DFT results

At the BEEF-vdW level, 2H-tantalum disulfide (under uniaxial strain of -1.5% in the [11-20] direction) shows a volume of 20.9 Å³/atom. In the lab, unstrained TaS2 (P63/mmc) shows a volume of 19.18 Å³/atom (diffraction).
According to AM05, LuSeF (space group P63/mmc, hexagonal) has a volume of 17.2 Å³/atom.
According to PBEsol, InGa3N3As (space group Cm) has a volume of 14.6 Å³/atom.
According to rVV10, TaV5Se4 (space group Cmmm) has a volume of 17.6 Å³/atom.
At the MACE-MPA-0 (machine-learned potential) level, Mg2STe (space group R-3m) shows a volume of 22.1 Å³/atom.
At the MACE-MPA-0 (machine-learned potential) level, Zn2GeSiAs4 (space group I-42m) shows a volume of 22.9 Å³/atom.
According to r2SCAN, Cu6Ir2Hg3Mg (space group R3m, rhombohedral) has a volume of 15.0 Å³/atom.
According to PBEsol+D3, monoclinic nitrogen dioxide (P = 4 GPa) has a volume of 10.3 Å³/atom. In the lab, NO2 (P21/c) at ambient pressure shows a volume of 13.54 Å³/atom (228 K, diffraction).
At the HSE06 level, BiLiSr (space group P-6m2, hexagonal) shows a volume of 30.3 Å³/atom.
At the rVV10 level, In2Ga2SSe3 (space group Pm) (-1% biaxial strain in the (001) plane) shows a volume of 26.9 Å³/atom.
According to LDA, FeCaC (space group P4/nmm, tetragonal) has a volume of 15.3 Å³/atom.
At the MACE-MPA-0+D3(BJ) (machine-learned potential) level, RhClIBr (space group C2, monoclinic) shows a volume of 26.7 Å³/atom.
At the optB88-vdW level, HfSnS2Te2 (space group P-3m1) shows a volume of 26.7 Å³/atom.
At the r2SCAN level, ScRbO2 (space group P4/nmm, tetragonal) shows a volume of 17.6 Å³/atom. Experiment gives ScRbO2 (P63/mmc) a volume of 14.63 Å³/atom (diffraction).
According to r2SCAN+SOC, CuRhIrSi (space group F-43m, cubic) has a volume of 12.6 Å³/atom.
According to PET-OMAD-S (machine-learned potential), RuMoW2 (space group Fm-3m, cubic) has a volume of 15.1 Å³/atom.
At the CHGNet 0.3.0 (machine-learned potential) level, SrNiSi (space group P4/nmm) (remark: doubtful: it relaxed to a cell whose proportions differ from the given one's by over 8%) shows a volume of 23.3 Å³/atom.
According to LDA, CaYS2 (space group R-3m) has a volume of 20.5 Å³/atom.
At the PBEsol level, NiCr4AgTe8 (space group F-43m, cubic) shows a volume of 24.2 Å³/atom.
At the r2SCAN level, BiYK2S4 (space group P2/m, monoclinic) shows a volume of 26.6 Å³/atom.
At the mBEEF level, HgZnAg8Ba2 (space group P-6m2, hexagonal) shows a volume of 23.1 Å³/atom.
At the r2SCAN level, Co2SrAs2 (space group I4/mmm, tetragonal) shows a volume of 18.1 Å³/atom.
At the MACE-MPA-0+D3(BJ) (machine-learned potential) level, Zn2Li2AsP (space group Cm, monoclinic) shows a volume of 15.4 Å³/atom.
At the r2SCAN level, TaVCB (space group P-6m2, hexagonal) shows a volume of 12.5 Å³/atom.
According to r2SCAN, CuLa2Mg3 (space group Pmm2, orthorhombic) has a volume of 26.2 Å³/atom.
At the rigid-ion Morse (force field) level, Ruddlesden-Popper barium orthostannate shows a volume of 16.4 Å³/atom. Experiment gives Ba2SnO4 (I4/mmm) a volume of 16.17 Å³/atom (diffraction).
According to r2SCAN, RbClF (space group I4/mmm, tetragonal) has a volume of 24.7 Å³/atom.
According to PET-MAD-S 1.6 (machine-learned potential), IrMoGe (space group F-43m, cubic) has a volume of 17.2 Å³/atom.
At the r2SCAN+rVV10 level, Fe3Cu3Sb2As (space group P-6) (remark: not the ground state) shows a volume of 16.0 Å³/atom.
According to r2SCAN, Y2ZnSi (space group Amm2) has a volume of 22.9 Å³/atom.
According to optB86b-vdW, CuAsSe (space group P-3m1, trigonal) has a volume of 21.8 Å³/atom. When CuAsSe (Pbcn) is measured, the volume is 21.29 Å³/atom (diffraction).
At the r2SCAN level, Li2ClBr (space group P-4m2) shows a volume of 22.6 Å³/atom.